Simulation summary

r2SCAN meta-GGA predicts that Ta3NbW2C6 (space group P-62m) has a density of states within about 0.4 eV of the Fermi energy of 0.593 states/eV per atom and a mixing enthalpy with respect to P-6m2 TaNbC2 and P-6m2 TaWC2 of 14.38 meV/atom. DFT (PBE) predicts that B20 manganese silicide (001) (8.9 Å film) has a density of states within about 0.2 eV of the Fermi energy of 0.538 states/eV per atom, a spin polarisation near the Fermi level of -39.82 % and a highest spin moment of any atom of 2.655 μ_B. PBE+D3(BJ) gives a two-dimensional crystal of monoclinic Bi2Sb4Se6Te3 (space group C2/m, monoclinic) (1 layer) a ΔH_f of -0.16 eV/atom. DFT (PBEsol) gives the (10-10) surface of HfNb2CN2 (space group P-3m1) (8.2 Å film) a WF of 4.14 eV. DFT (PBEsol) predicts that orthorhombic Ta2W2CN3 (space group Fmm2, orthorhombic) has an average nearest-neighbor distance around C (CN = 6) of 2.199 Å. SCAN predicts that the (0001) face of trigonal tin(IV) oxide (SnO2) (space group P3221, trigonal) (8.5 Å film) (remark: doubtful: it includes the strain energy of another functional's geometry) has a surface energy γ of 0.41 J/m2. DFT (PBEsol) gives a slab cut parallel to the (001) plane of calcium monosilicide (CaSi) (about 8 Å thick, with La for the outermost Ca) a computed bandgap of 0.00 eV. DFT (PBEsol) predicts that the (111) face of vacancy-ordered double perovskite rubidium hexachlorostannate(IV) (11.7 Å film) has a computed bandgap of 2.66 eV. Experiment gives bulk Rb2SnCl6 (Fm-3m) an optical gap of 4.42 eV (powder, diffuse reflectance). DFT (PBE) predicts that P substituting for S in HfSSe (space group P3m1) (under +1.5% of biaxial strain in the (0001) plane, 1 in 9) (remark: doubtful: it includes the strain energy of another functional's geometry) has a substitutional energy of 2.41 eV. HSE06@PBE gives neutral Ge_{S} in monoclinic Ge4SSe3 (space group Pm, monoclinic) (32-atom cell) (remark: doubtful) a computed maximum gap around the Fermi energy of 0.656 eV. Experiment gives GeS0.25Se0.75 (alloy, Pnma) a band gap of 1.27 eV (nanostructure, diffuse reflectance). DFT (PBEsol) predicts that monoclinic zirconium oxide (001) (8.0 Å film) has a VBM depth below vacuum of 7.16 eV. DFT (PBEsol) predicts that C_{N} (next to 3 Sc and 3 Y) in monoclinic YScN2 (space group C2/m, monoclinic) (8.33% C) (remark: doubtful) has a net magnetic moment of the simulation cell (spin only) of 0.100 μ_B and a highest spin moment of any atom of 0.054 μ_B. HSE06@PBE gives the (11-20) surface of GaAl2P3 (space group P3m1) (3.9 Å film) an electron affinity of 3.47 eV. r2SCAN meta-GGA predicts that monoclinic Sn3GeSi2N8 (space group Pm, monoclinic) has a computed maximum gap around the Fermi energy of 1.567 eV and a computed energy gap between occupied and unoccupied states of 1.567 eV. r2SCAN meta-GGA gives P_{Te} (site 4 of 5) in triclinic As3SbSeTe5 (space group P1, triclinic) (1 in 15) (remark: doubtful: it includes the strain energy of another functional's geometry) a substitutional energy of 0.81 eV. DFT (PBEsol) predicts that In_{Ge} (next to 3 C and 1 Si) in trigonal Ge2Si9C (space group P3m1, trigonal) (1 in 6) has a cell length a of 3.745 Å, a unit cell dimension c of 18.78 Å, a mean dopant-site bond length (CN = 4) of 2.495 Å and a change in average atomic volume of 0.645 %. PBE+D3(BJ) predicts that a sheet of Hf2TiSe6 (space group R-3) (2 layers) has a cleavage energy of 0.48 J/m2. MACE-MPA-0 (machine-learned potential) predicts that YScGa2O6 (space group R3) has a mean atomic volume of 11.7 Å3/atom. DFT (PBEsol) predicts that rhombohedral GaAl4Sb5 (11-20) (space group R3m, rhombohedral) (4.4 Å film) has a mean nearest-neighbour distance of 2.619 Å, a slab thickness between the outermost nuclei of 2.781 Å and a smallest interatomic separation of 2.604 Å. PET-OMAD-S (machine-learned potential) gives P_{Te} in cubic rhodium ditelluride (RhTe2) (space group Pa-3, cubic) (1 in 16) a substitutional energy of -0.06 eV. DFT (PBEsol) predicts that rhombohedral In3GaC6N12 (space group R3, rhombohedral) has a ΔH_f of 0.01 eV/atom. r²SCAN+D3(BJ) gives a two-dimensional crystal of monoclinic Sn2ZnO3 (space group P21/m, monoclinic) (1 layer) (remark: doubtful: it relaxed to a cell whose proportions differ from the given one's by over 8%) a cleavage energy of 0.34 J/m2. WC predicts that neutral V_{Sn} in hexagonal YAuSn (space group P63mc, hexagonal) (36-atom cell, from the pure elements) (remark: doubtful: it includes the strain energy of another functional's geometry) has a formation energy E_f of 3.19 eV. r²SCAN+D3(BJ)-ATM predicts that alpha-magnesium dihydride (100) (space group P42/mnm, tetragonal) (11.2 Å film) has an electron affinity of 2.45 eV. DFT (PBEsol) predicts that tetragonal KAgTe (100) (space group P4/nmm, tetragonal) (11.8 Å film) has a mean nearest-neighbour distance of 2.964 Å, a slab thickness between the outermost nuclei of 9.765 Å and a smallest interatomic separation of 2.741 Å. DFT (PBE) gives rhombohedral ScInO3 (space group R3c, rhombohedral) a CBM effective mass of 0.39 m0. DFT (PBE) gives Na3Cl2Br (space group P-6m2) (remark: without LO-TO splitting) an ω_max(Γ) of 233 cm-1. DFT (PBEsol) predicts that wurtzite magnesium monoxide (10-10) (11.4 Å film) has an electron affinity of 2.59 eV. As measured, MgO (rocksalt, Fm-3m) has an electron affinity of 0.85 eV (300 K). DFT (PBE) predicts that neutral V_{Se} in trigonal elemental selenium (Se) (space group P3121, trigonal) (under -1% of biaxial strain in the (0001) plane, 27-atom cell, from the pure elements) (remark: doubtful: it includes the strain energy of another functional's geometry) has a formation energy E_f of 0.90 eV. DFT (PBE) predicts that orthorhombic Nb3CN2 (010) (space group Immm, orthorhombic) (6.6 Å film) has a mean nearest-neighbour distance of 2.140 Å, a slab thickness between the outermost nuclei of 4.701 Å and a smallest interatomic separation of 2.063 Å. PW91 gives N_{O} (site 5 of 5) in matteuccite (NaH3SO5) (10% N) a net magnetic moment of the simulation cell (spin only) of 1 μ_B and a highest spin moment of any atom of 0.622 μ_B. HSEsol predicts that Ba2ZrSnO6 (space group Fm-3m) has a computed bandgap of 5.29 eV. As measured, BaZr0.5Sn0.5O3 (alloy, Pm-3m) has a band gap of 4.2 eV (UV-vis diffuse reflectance at room temperature).